First-principles data

Experiment gives Ba2MgWO6 (Fm-3m) a = 8.099 Å (powder X-ray diffraction). According to revPBE+D3, cubic double perovskite barium magnesium tungstate has a lattice constant a of 8.121 Å.
In experiments on AgBr6Cs2Tl (Fm-3m), a = 11.08 Å. At the optB86b-vdW level, double perovskite AgBr$_{6}$Cs$_{2}$Tl shows a lattice constant a of 11.101 Å.
Experimentally, Ni2MnSn (Fm-3m) has a = 6.05 Å (L2_1 Heusler). At the rVV10 level, Heusler Ni2MnSn in Fm-3m shows a lattice constant a of 6.081 Å.
When MnPSe3 (R-3) is measured, a = 6.38, c = 20.023 Å (295 K, powder X-ray diffraction). According to LAK, rhombohedral manganese selenophosphate in R-3 has a lattice constant a of 6.490 Å and a lattice constant c of 20.852 Å.
As measured, Ga2Sn2S5 (Pna21) has a = 12.41, b = 6.22, c = 10.88 Å (diffraction, on the paper's own axes). According to SCAN, Ga2Sn2S5 in Pna21 has a lattice constant a of 12.527 Å, a lattice constant b of 6.294 Å and a lattice constant c of 10.909 Å.
When Cu2Mg (Fd-3m) is measured, a = 7.04 Å (Cu2Mg type (C15)). According to revPBE, cubic Cu$_{2}$Mg in Fd-3m has a lattice constant a of 7.104 Å.
In the lab, RbCl (Fm-3m) shows a = 6.581 Å (NaCl structure, 300 K). At the revTPSS level, rocksalt rubidium chloride in Fm-3m shows a lattice constant a of 6.687 Å.
Experiment gives Al2Ca3O12Si3 (Ia-3d) a = 11.851 Å (garnet, 298 K, X-ray diffraction). According to optB86b-vdW, cubic Al$_{2}$Ca$_{3}$O$_{12}$Si$_{3}$ in Ia-3d has a lattice constant a of 11.881 Å.
As measured, CaBr2 (Pnnm) has a = 6.584, b = 6.871, c = 4.342 Å (diffraction, on the paper's own axes). According to DFT-PBEsol, CaCl2-type CaBr2 in Pnnm has a lattice constant a of 6.496 Å, a lattice constant b of 6.842 Å and a lattice constant c of 4.295 Å.
In the lab, Pt5Se4 (P21/c) shows a = 6.577, b = 4.61, c = 11.122 Å (X-ray diffraction, on the paper's own axes). According to vdW-DF-cx, Pt5Se4 in P21/c has a lattice constant a of 6.583 Å, a lattice constant b of 4.644 Å, a lattice constant c of 11.163 Å and a cell angle β of 101.25 degrees.
As measured, Bi2Te3 (R-3m) has a = 4.383, c = 30.487 Å (293 K, maximum-melting composition, slightly Bi-rich). At the BLYP level, rhombohedral Bi2Te3 in R-3m (remark: it relaxed far from the starting structure) shows a lattice constant a of 4.562 Å and a lattice constant c of 49.289 Å.
In the lab, HgGa2Se4 (I-4) shows a = 5.715, c = 10.78 Å (defect chalcopyrite, 298 K). According to DFT-PBEsol, defect chalcopyrite mercury selenogallate has a lattice constant a of 5.724 Å and a lattice constant c of 10.810 Å.
Experimentally, AlBO4Pb (Pnma) has a = 6.921, b = 5.713, c = 8.021 Å (295 K, powder neutron diffraction, on the paper's own axes). At the revPBE+D3 level, alpha-AlBO$_{4}$Pb shows a lattice constant a of 6.843 Å, a lattice constant b of 5.774 Å and a lattice constant c of 8.200 Å.
Experiment gives Cl3HgTl (Pnma) a = 9.16, b = 4.355, c = 14.04 Å (powder X-ray diffraction, on the paper's own axes). According to LAK, orthorhombic Cl$_{3}$HgTl in Pnma has a lattice constant a of 9.358 Å, a lattice constant b of 4.444 Å and a lattice constant c of 14.173 Å.
At the r²SCANh level, monoclinic CeP$_{2}$S$_{7}$Tl$_{2}$ in P2$_{1}$/c shows a lattice constant a of 9.564 Å, a lattice constant b of 6.766 Å, a lattice constant c of 20.692 Å and a cell angle β of 108.96 degrees.
Experiment gives Ga2S3 (Cc) a = 11.117, b = 6.404, c = 7.03 Å (powder, X-ray diffraction, on the paper's own axes). At the vdW-DF3-opt2 level, monoclinic gallium sesquisulfide in Cc shows a lattice constant a of 11.124 Å, a lattice constant b of 6.403 Å, a lattice constant c of 7.061 Å and a cell angle β of 121.04 degrees.
When ZnGa2O4 (Fd-3m) is measured, a = 8.37 Å (spinel). According to BLYP, spinel ZnGa2O4 in Fd-3m has a lattice constant a of 8.532 Å.
Measurements on Ca3LiO6Os (R-3c) find a = 9.274, c = 10.78 Å (290 K, diffraction). At the LAK level, rhombohedral Ca$_{3}$LiO$_{6}$Os in R-3c shows a lattice constant a of 9.336 Å and a lattice constant c of 10.829 Å.
When Ba3ClInS4 (I4/mcm) is measured, a = 8.361, c = 14.381 Å (296 K, diffraction). At the vdW-DF-cx level, tetragonal Ba$_{3}$ClInS$_{4}$ in I4/mcm shows a lattice constant a of 8.266 Å and a lattice constant c of 14.356 Å.
Experimentally, YSi (Cmcm) has a = 4.25, c = 3.83 Å (on the paper's own axes). According to vdW-DF-cx, CrB-type YSi in Cmcm has a lattice constant a of 4.248 Å, a lattice constant b of 10.486 Å and a lattice constant c of 3.816 Å.
In the lab, PbCrO4 (P21/c) shows b = 7.406 Å (4.5 K, time-of-flight neutron powder diffraction, on the paper's own axes). At the rVV10 level, monoclinic lead(II) chromate in P2$_{1}$/c shows a lattice constant a of 6.876 Å, a lattice constant b of 7.489 Å, a lattice constant c of 8.791 Å and a cell angle β of 127.37 degrees.
Measurements on PbMoO4 (I41/a) find a = 5.435, c = 12.11 Å (wulfenite). At the revPBE level, scheelite-type lead(II) molybdate shows a lattice constant a of 5.561 Å and a lattice constant c of 12.538 Å.
Measurements on Ta2C (P-3m1) find a = 3.103, c = 4.938 Å (β, hexagonal). At the DFT (LDA) level, anti-CdI2-type ditantalum carbide shows a lattice constant a of 3.076 Å and a lattice constant c of 4.891 Å.
In the lab, Ca3Cr2O12Si3 (Ia-3d) shows a = 11.999 Å (garnet, 299 K, X-ray diffraction). According to BEEF-vdW, uvarovite (Ca$_{3}$Cr$_{2}$O$_{12}$Si$_{3}$) has a lattice constant a of 12.145 Å.
According to MS2, monoclinic Co$_{2}$Na$_{7}$O$_{6}$ in C2/c has a lattice constant a of 14.534 Å, a lattice constant b of 5.707 Å, a lattice constant c of 10.509 Å and a cell angle β of 105.16 degrees.
In the lab, Tb3Fe5O12 (Ia-3d) shows a = 12.436 Å (garnet, 298 K). According to r²SCAN+U, Tb3Fe5O12 in Ia-3d has a lattice constant a of 12.414 Å.
Experimentally, V2O3 (R-3c) has a = 4.952, c = 14.005 Å (corundum, 298 K). According to BLYP, corundum-type V2O3 in R-3c has a lattice constant a of 4.971 Å and a lattice constant c of 14.352 Å.
As measured, CuBr (F-43m) has a = 5.69 Å (γ, cubic). According to HSE06+D3, gamma-cuprous bromide has a lattice constant a of 5.621 Å.
Measurements on Cs2Se8Sn3Zn (P212121) find a = 7.815, b = 12.653, c = 18.375 Å (293 K, diffraction, on the paper's own axes). According to DFT-PBEsol, orthorhombic Cs$_{2}$Se$_{8}$Sn$_{3}$Zn in P2$_{1}$2$_{1}$2$_{1}$ has a lattice constant a of 7.792 Å, a lattice constant b of 12.556 Å and a lattice constant c of 18.368 Å.
As measured, BaB6 (Pm-3m) has a = 4.262 Å. At the hybrid DFT (HSE06) level, cubic barium boride in Pm-3m shows a lattice constant a of 4.256 Å.
According to revPBE, B4C in Cm has a lattice constant a of 8.816 Å, a lattice constant b of 5.630 Å, a lattice constant c of 5.081 Å and a cell angle β of 118.86 degrees.
According to BLYP, monoclinic CsLaO$_{12}$P$_{4}$ in P2$_{1}$ has a lattice constant a of 7.397 Å, a lattice constant b of 9.513 Å, a lattice constant c of 9.060 Å and a cell angle β of 99.46 degrees.